At the DFT-HSE06 level, a neutral Sb-site vacancy (VSb) in cubic In1 Ni1 Sb1 [F$\bar{4}$3m] (supercell of 24 atoms) shows a DOS near E$_F$ (about ±0.4 eV) of 0.328 states/eV per atom.

According to DFT-PBEsol, Cs3KAg4F12 [P422] has a theoretical VBM–CBM gap of 0.00 eV.

At the rMS-RPBEl level, Pb substituting for Ga in Sr3Ga3Ge2TaO14 [P321] (1 in 6) (remark: doubtful: it includes the strain energy of another functional's geometry) shows a substitution energy of 3.64 eV.

According to r²SCAN+SOC, the (100) surface of La3Si2C2 [I4/mmm] (3.8 Å film) has a work function of 2.31 eV.

At the PET-OMAD-S (machine-learned potential) level, C40 TiSi$_2$ [P6$_2$22] shows a ΔH$_f$ of -0.65 eV per atom. When TiSi2 (Fddd) is measured, the formation enthalpy is -171 kJ/mol (solute-solvent drop calorimetry).

According to DFT-PBEsol, the tetragonal B1 Pt1 (100) surface [I4/mmm] (film thickness 7.6 Å) has a theoretical VBM–CBM gap of 0.00 eV.

At the TM level, Y2Co3Ge [R-3m] (remark: doubtful: the cells may be in different spin or electronic states, so their differences needn't come from the stated change) shows a DOS near E$_F$ (about ±0.4 eV) of 1.090 states/eV per atom.

At the DFT-r2SCAN level, a neutral Mg-site vacancy (VMg) in orthorhombic Ir2 Mg1 Rh1 Y3 Zn2 [Amm2] (supercell of 36 atoms) shows a DOS near E$_F$ (about ±0.4 eV) of 0.430 states/eV per atom.

According to DFT-HSE06, a Hf substitutional on Sc (HfSc) in B1 ScS (1 out of 16) has a substitution energy of 1.55 eV.

At the OFR2 level, L12 TiIr3 [Pm-3m] shows a DOS near E$_F$ (about ±0.4 eV) of 0.733 states/eV per atom.

At the DFT-r2SCAN level, the orthorhombic Hf2 N2 Se1 (010) surface [Immm] (film thickness 12.3 Å) shows an E$_{vac}$ − E$_{VBM}$ of 5.47 eV.

At the SevenNet-0+D3(BJ) (machine-learned potential) level, a neutral In vacancy (site 4 of 4) in In6NP4As [R3] (24-atom cell, from the pure elements) shows an energy of formation of 2.21 eV.

According to sX-LDA, the orthorhombic Hg1 Se1 (100) surface [Pmn2$_1$] (film thickness 7.9 Å) (remark: doubtful: it includes the strain energy of another functional's geometry) has a surface energy γ of 0.06 J m⁻².

At the DFT-HSE06 level, D019 Ti$_3$Sn shows a theoretical VBM–CBM gap of 0.00 eV.

According to HISS, orthorhombic As2 Hf5 P2 Zr1 [Amm2] has a theoretical VBM–CBM gap of 0.00 eV.

According to HISS+SOC, the (100) surface of SrMgHfPt2 [I-4m2] (6.5 Å film) (remark: doubtful: it includes the strain energy of another functional's geometry) has a surface energy γ of 1.21 J m⁻².

According to GAM, a neutral Si-site vacancy (VSi) in tetragonal Ca1 Pt2 Si1 Zn1 [P4/nmm] (supercell of 30 atoms) has a DOS near E$_F$ (about ±0.4 eV) of 0.441 states/eV per atom.

At the PET-OMat-S (machine-learned potential) level, an In substitutional on Si (InSi) in wurtz-stannite Cu$_2$FeSiS$_4$ (1 out of 4) shows a substitution energy of 0.34 eV.

At the DFT-PBEsol level, the (110) surface of TaNb2Mn3 [P4/mmm] (8.6 Å film) shows a work function of 4.63 eV.

According to DFT-PBEsol, the (10-10) surface of La3RhIn3Sn2 [P-62m] (19.9 Å film) has a surface energy γ of 0.87 J m⁻².

According to PET-OMat-S (machine-learned potential), a Ge substitutional on Si (GeSi) in tetragonal Cd1 P2 Si1 [I$\bar{4}$2d] (1 out of 8) has a substitution energy of 0.44 eV.

According to DFT-PBEsol, a sheet of YHSe2 has a conduction band minimum below the vacuum level of 4.34 eV.

At the DFT-r2SCAN level, a neutral Co-site vacancy (VCo) in hexagonal Co1 Ni1 Ru2 [P$\bar{6}$m2] (supercell of 36 atoms) (remark: doubtful) shows a DOS near E$_F$ (about ±0.4 eV) of 1.148 states/eV per atom, a DOS spin polarization near E$_F$ of 10.02 %, a total spin moment per cell of 6.225 μ_B and a highest spin magnetic moment among all atomic sites of 1.742 μ_B.

According to HISS, a free-standing 2D crystal of trigonal Ge1 I2 La2 [P$\bar{3}$m1] (N = 3 layers) has an electron band mass of 0.28 mₑ.

According to DFT-HSE06, the (100) surface of U2Ir2In [P4/mbm] (7.6 Å film) has a DOS near E$_F$ (about ±0.2 eV) of 0.409 states/eV per atom, a DOS spin polarization near E$_F$ of 34.42 % and a highest spin magnetic moment among all atomic sites of 2.218 μ_B.

At the DFT-HSE06 level, cubic Mn$_2$FeGa shows a theoretical VBM–CBM gap of 0.00 eV.

At the TM level, a W substitutional on Hf (WHf) in hexagonal Co2 Ga1 Hf1 [P6$_3$/mmc] (12.5% W doping) shows a DOS near E$_F$ (about ±0.4 eV) of 1.064 states/eV per atom.

At the DFT (LDA) level, Mg2SiGeP2As2 [C2] shows a harmonic mean of the directional hole effective masses of 0.248 mₑ.

According to rev-vdW-DF2, tetragonal Ca1 Mn1 Sb2 [P4/nmm] (remark: not the ground state) has a theoretical VBM–CBM gap of 0.00 eV.

According to PBEsol0, a Bi substitutional on In (BiIn) in CuAu-ordered CuInS$_2$ (1 out of 8) has a theoretical largest spacing between adjacent energy levels near the Fermi level of 2.206 eV and a theoretical HOMO-LUMO energy gap ΔE$_{HL}$ of 2.206 eV. Experiment gives undoped CuInS2 (chalcopyrite, I-42d) a band gap of 1.5 eV.

According to N12, the trigonal Cr4 Mo2 V3 (10$\bar{1}$0) surface [P$\bar{3}$m1] (film thickness 10.8 Å) has a DOS near E$_F$ (about ±0.2 eV) of 0.912 states/eV per atom.

At the MACE-MPA-0 (machine-learned potential) level, neutral Co on the Pt site (Co$_{Pt}$) (site 3 of 5) in tetragonal Co1 Pt14 V1 [P4/mmm] (relative to the pure elements, supercell of 32 atoms) shows an energy of formation of 0.12 eV.